Computed values

## La2Pd4AgGe3 (P-4m2, #115)
DFT (r2SCAN) results
real part ε1 of the complex permittivity for 633 nm light: -1.5
ε2 at 633 nm: 13

## La2MgTe4 (I-42d, #122)
hybrid DFT (HSE06) results
calculated band gap Eg: 1.57 eV

## Pt4GaSn (P4/mmm, #123)
DFT (r2SCAN) results
density of states at the Fermi energy including spin-orbit interaction: 0.32 per eV per atom

## Ba2Ru7O18 (P-1, #2)
DFT (r2SCAN) results
elastic constant C45: 5.1 GPa
elastic constant C46: -4.5 GPa
elastic constant C56: 6.4 GPa

## Rb3La3NpS8 (R-3m, #166)
r²SCAN+rVV10 results
average Bader charge of Rb: 0.81 e
average Bader charge of La: 1.93 e
average Bader charge of Np: 2.06 e
average Bader charge of S: -1.29 e

## Tl2SmErS4 (P2/m)
r²SCAN+rVV10 shifted to the HSE06 gap results
remark: 4f levels left out
calculated onset energy in excess of the band gap Eg: 1.16 eV
energy at which direct absorption first reaches 10 per micrometre: 3.72 eV
α_dir(589 nm): 0.00 per μm
ideal solar cell efficiency η (thickness L = 0.5 μm, direct absorption): 2.5 %

## Pt2CuAu (C2/m, #12)
DFT (r2SCAN) results
formation energy from the elements: -0.09 eV atom⁻¹

## RhAuIn2 (P4/mmm)
DFT (r2SCAN) results
width of the hyperbolic frequency range: 0.00 eV
average interband ε₂ between 800 and 2500 nm: 30

## Hg2GeSiAs4 (I-4)
r²SCAN+rVV10 results
bulk modulus B: 67 GPa

## Tb2MgGe2 (P4/mbm, #127)
DFT (r2SCAN) results
plasma frequency: 2.63 eV
r.m.s. Fermi speed: 4.83 ×10⁵ m/s
ρλ: 35.7 ×10⁻¹⁶ Ω m²
minimum unscreened plasma frequency: 2.29 eV
ωp,max: 3.20 eV
ρλ product along the best axis: 23.9 ×10⁻¹⁶ Ω m²

## Na3PO2S2 (Pbca, #61)
DFT (r2SCAN) results
average volume per atom: 18.0 Å³ per atom
measured: volume 18.17 Å³/atom (diffraction)

## Sb2O2(SO4) (P21212, #18)
r²SCAN+rVV10 results
Sb 5s PDOS per atom integrated over occupied states: 1.6
Sb 5s-band center vs. VBM (occupied states): -5.49 eV
Sb 5p PDOS per atom integrated over occupied states: 1.5
Sb 5p-band center vs. VBM (occupied states): -3.31 eV
S 3p PDOS per atom integrated over occupied states: 1.2
S 3p-band center vs. VBM (occupied states): -6.88 eV

## Ag2Ga2Sn (C2/m, #12)
DFT (r2SCAN) results
bulk modulus B: 66 GPa

## MnAl2Br2Cl6 (C2/m, #12)
r²SCAN+U+rVV10 results
electron density-of-states effective mass: 13 m0
300 K effective density of conduction-band states NC: 1.2e+21 cm⁻³
gap to the next-higher conduction band in the same spin channel: 0.11 eV
effective mass of a hole (m*h): 30 m0
effective hole mass for density of states calculations: 13 m0
300 K effective density of valence-band states NV: 1.2e+21 cm⁻³

## K2AgI3 (Pnma, #62)
r²SCAN with spin–orbit coupling results
r2SCAN-calculated gap including spin-orbit effects: 2.99 eV

## Ca5Si3F (I4/mcm, #140)
DFT (r2SCAN) results
nearest-neighbour bond length d(Ca–F): 2.32 Å
dNN(Si–Si): 2.39 Å
nearest-neighbour bond length d(Ca–Si): 3.08 Å

## TaCoGe (Pnma, #62)
DFT (r2SCAN) results
real part ε1 of the complex permittivity for 633 nm light: 6.6
ε2 at 633 nm: 24

## Sr3Zn3Si (C2/m)
DFT (r2SCAN) results
Sr 4d projected DOS at the Fermi level (states/eV per Sr atom): 0.79
Zn 3d projected DOS at the Fermi level (states/eV per Zn atom): 0.008
Si 3p projected DOS at the Fermi level (states/eV per Si atom): 0.39

## CaLa5S8 (I-4, #82)
DFT (r2SCAN) results
nearest-neighbour bond length d(Ca–S): 2.89 Å
nearest-neighbour bond length d(La–S): 2.92 Å

## Li2Ti6O13 (C2/m, #12)
r²SCAN shifted to the HSE06 gap results
principal refractive index at 589 nm (3° from a): 2.11
RI at 589 nm (along b): 2.11
principal refractive index at 589 nm (axis nearly normal to the ab plane): 2.21

## Sr2BiAs2 (P4/mbm, #127)
r²SCAN+rVV10 results
Bi 6s PDOS per atom integrated over occupied states: 1.9
occupied Bi 6s band center relative to the Fermi level: -10.58 eV
Bi 6p PDOS per atom integrated over occupied states: 3.2
occupied Bi 6p band center relative to the Fermi level: -2.40 eV
As 4s PDOS per atom integrated over occupied states: 1.8
occupied As 4s band center relative to the Fermi level: -9.58 eV

## FrNa2PS4 (I-42m, #121)
hybrid DFT (HSE06) results
calculated band gap Eg: 3.74 eV

## Bi2Se2S (R3m, #160)
r²SCAN+rVV10 shifted to the HSE06 gap results
long-wavelength index of refraction: 3.88
electronic part of the relative permittivity (εel): 15.0
n at 589 nm: 5.32
birefringence in the long-wavelength limit: 0.210
birefringence value (Δn) at λ = 589 nm: 0.578
energy at which direct absorption first reaches 1 per micrometre: 1.43 eV

## Cs2PoS2 (Cmc21, #36)
r²SCAN+rVV10 shifted to the HSE06 gap results
long-wavelength index of refraction: 2.49
electronic part of the relative permittivity (εel): 6.20
n at 589 nm: 2.90
birefringence in the long-wavelength limit: 0.656
birefringence value (Δn) at λ = 589 nm: 1.244
energy at which direct absorption first reaches 1 per micrometre: 1.75 eV